NbTaY2O8 (C222), at 3 GPa by PET-OMAD-S+D3(BJ) (machine-learned potential) => cell volume per atom 14.1 Å³ per atom
Ti2PbBaO6 (P4/mmm) by MACE-MPA-0+D3(BJ) (machine-learned potential) => cell volume per atom 12.6 Å³ per atom
HfSnO3 (R-3), +1.5% biaxial strain parallel to (0001) by r2SCAN+rVV10 => cell volume per atom 17.1 Å³ per atom
GaAlAs2 (P-4m2), -1.5% biaxial strain in the (001) plane by PET-OMAD-S (machine-learned potential) => cell volume per atom 22.5 Å³ per atom
PtPdNi2Si4 (Pm), +2% biaxial strain in the (010) plane by PBEsol => cell volume per atom 13.5 Å³ per atom
AlGaSb2 (P3m1) by PBEsol => cell volume per atom 28.8 Å³ per atom
Fe2Co2Ni (R3m), -1.5% biaxial strain in the (0001) plane by MEAM (force field) => cell volume per atom 11.1 Å³ per atom
Ti2LaNaS6 (P4/mmm) by PBEsol => cell volume per atom 20.6 Å³ per atom
HfTi2O6 (C2) by PBE => cell volume per atom 21.2 Å³ per atom
SnHfSr2O6 (C2/m) by r2SCAN => cell volume per atom 13.5 Å³ per atom
Y2Mg3Cd5 (Amm2) by r2SCAN => cell volume per atom 24.2 Å³ per atom
PbSrTl2I6 (C2/m), -4.5% biaxial strain parallel to (001) by PET-MAD-S 1.6 (machine-learned potential) => cell volume per atom 40.6 Å³ per atom
Mn3CoFe3 (Cm), +0.5% biaxial strain parallel to (100) by r2SCAN (remark: doubtful) => cell volume per atom 10.2 Å³ per atom
NiFe3B4 (Cm), -1% strain applied along the [100] axis by PBE => cell volume per atom 7.9 Å³ per atom
IrPtCu9Al (Imm2) by LDA => cell volume per atom 11.8 Å³ per atom
chalcopyrite InCuSe2 (I-42d) by MACE-MPA-0 (machine-learned potential) => cell volume per atom 25.4 Å³ per atom [experiment: volume = 24.24 Å³/atom (diffraction)]
MgZnSc4O8 (F-43m), -2.4% uniaxial strain along [001] by r2SCAN => cell volume per atom 11.9 Å³ per atom
In4GaP2As3 (R3m) by PBEsol => cell volume per atom 26.0 Å³ per atom
CdCl2 (R-3m), -0.75% uniaxial strain along [1-100] by LDA => cell volume per atom 23.1 Å³ per atom [experiment: unstrained CdCl2 (R-3m): volume = 24.94 Å³/atom (diffraction)]
Si5GeN8 (Cc) by r2SCAN => cell volume per atom 10.7 Å³ per atom
Zr3HfN4 (Cmmm) by PBEsol => cell volume per atom 11.7 Å³ per atom
Ti4Mo4C5 (Cm), +1% biaxial strain in the (010) plane by PBE => cell volume per atom 12.3 Å³ per atom
Ru2BaP2 (I4/mmm) by PBEsol => cell volume per atom 19.2 Å³ per atom
ZnCdCa2O4 (P4/mmm) by PBEsol => cell volume per atom 12.5 Å³ per atom
MoVN2 (P63/mmc), -0.8% biaxial strain parallel to (0001) by MACE-MPA-0 (machine-learned potential) => cell volume per atom 9.3 Å³ per atom
SnGe7 (Pmm2) by AM05 => cell volume per atom 24.6 Å³ per atom
PbBaO3 (Imma), +0.5% strain applied along the [100] axis by r2SCAN => cell volume per atom 15.9 Å³ per atom [experiment: unstrained PbBaO3 (Imma): volume = 15.44 Å³/atom (diffraction)]
CuPt-type Ga2AsSb, +1.5% strain applied along the [0001] axis by MACE-MPA-0 (machine-learned potential) => cell volume per atom 27.0 Å³ per atom
CoAg (R-3m), at 3 GPa by PBE => cell volume per atom 14.2 Å³ per atom
NbAs (I41md) by PBE => cell volume per atom 17.7 Å³ per atom [experiment: volume = 17.39 Å³/atom (diffraction)]
GaTlSeTe (Fmmm), -0.8% strain applied along the [100] axis by PET-OMAD-S (machine-learned potential) => cell volume per atom 27.5 Å³ per atom
Si6C (R3m) by GFN1-xTB (tight binding) => cell volume per atom 18.9 Å³ per atom